Simulation summary

AgAu7 in Fm-3m, neutral Ag vacancy, 32-atom cell, Ag-rich by r2SCAN+D3(BJ) (remark: doubtful: it includes the strain energy of another functional's geometry) → E_f 0.9 eV
orthorhombic tungsten monoboride, neutral W monovacancy, in the tungsten-rich limit, using a cell of 28 atoms by PBEsol → E_f 1.5 eV
Cu2AgNi in I-4m2, (100)-oriented surface, 7.4 Å slab by r2SCAN+rVV10 (remark: doubtful: it includes the strain energy of another functional's geometry) → surface energy σ 1.8 J/m²
ZnCdS2 in P3m1 by PBEsol → lattice constant a 3.938 angstrom, c-axis length 6.531 angstrom, D_calc 4.580 g/cc, average nearest-neighbor distance 2.373 angstrom, minimum nearest-neighbour distance 2.315 angstrom
ZnMgO2 in R-3m, neutral O monovacancy (next to 6 Mg), 32-atom simulation cell, with respect to the elemental phases by r2SCAN+D3(BJ) (remark: doubtful: it includes the strain energy of another functional's geometry) → E_f 7.4 eV
In4Ga4Sb3AsBi4 in R3m by optB88-vdW (remark: doubtful: it includes the strain energy of another functional's geometry) → mixing enthalpy with respect to R3m InGaSbBi and R3m InGaAsBi 11.53 meV per atom
Pd2GeSi in Pmn2_1, (100)-oriented surface, 6.9 Å slab by rev-vdW-DF2 → N(E) within ~0.2 eV of EF 0.380 states/eV per atom
VSe2 (vanadium(IV) selenide) in P-3m1, 2D form, 4-layer slab by r2SCAN (remark: not the ground state; doubtful) → electron work function 5.1 eV; vs measured: VSe2 (P-3m1): work function 5 eV (film, 1 layer, 300 K, synchrotron photoemission)
Al4CuPt in P4/mmm, (101)-oriented surface, 6.7 Å slab by LDA → electron work function 4.4 eV
MgSiO3 (magnesium metasilicate) in C2/m, (100)-oriented surface, 20.7 Å slab by PBE+D3(BJ) → ionisation energy 6.5 eV
Zn2Mg3O5 in C2/m by PBE → conduction-band effective mass 0.28 m_0
Sn2HfS5Se, 2D form by HSE06 → ionisation energy 6.7 eV
Mn2NdSi2 in I4/mmm by PBEsol → N(E) within ~0.2 eV of EF 1.547 states/eV per atom, spin polarisation of the electronic states near the Fermi level 57.15 %, largest atomic spin magnetic moment 2.855 μ_B; vs measured: ordered moment 2.83 μB (for Nd, 1.6 K, neutron diffraction)
Zn2SiO4 in Pbam by r2SCAN → E_form -2.1 eV atom⁻¹; vs measured: Zn2SiO4 (R-3): formation enthalpy -1636.7 kJ/mol (298 K)
MgTe (magnesium telluride) in P6_422, (10-10)-oriented surface, 6.5 Å slab by MS2 (remark: doubtful: it includes the strain energy of another functional's geometry) → surface energy σ 0.4 J/m²
WZrC2 in P-6m2, (11-20)-oriented surface, 9.3 Å slab by WC (remark: doubtful: it includes the strain energy of another functional's geometry) → surface energy σ 3.6 J/m²
fluorite-type magnesium difluoride by PBEsol → largest normal-mode wavenumber at the simulation cell's Brillouin-zone center 469.8 cm^-1
CrReO4 in P-43m, N substituting for O, 12.5% N by r2SCAN → total magnetization of the cell 9 μ_B, largest atomic spin magnetic moment 3.167 μ_B
wurtzite indium monophosphide, (10-10)-oriented surface, 14.6 Å slab by PBE → calculated electronic band gap 0.9 eV; vs measured: InP (P63mc): band gap 1.42 eV (nanostructure, 300 K, photoluminescence)
CrMo3CN3 in P3m1, O replacing C, substituted fraction x = 1/4 by r2SCAN → lattice constant a 2.851 angstrom, c-axis length 11.02 angstrom, mean distance between the dopant and its 6 nearest neighbours 2.234 angstrom, ΔV/V (per-atom volumes) 0.135 %
LaLuO3 (lanthanum lutetium oxide) in P2_1/m, (010)-oriented surface, 5.6 Å slab by PBE → surface energy σ 1.1 J/m²
CoRh in P-6m2 by PET-OMat-S (machine-learned potential) → elastic constant C44 90.46 GPa
Cu2As in P4/nmm, (001)-oriented surface, 5.9 Å slab by PBEsol+D3(BJ) → electron work function 5.0 eV
Ti2SiGe in P-6m2, (11-20)-oriented surface, 7.0 Å slab by PBEsol → average nearest-neighbor distance 2.444 angstrom, geometric slab thickness excluding atomic radii 5.272 angstrom, minimum nearest-neighbour distance 2.390 angstrom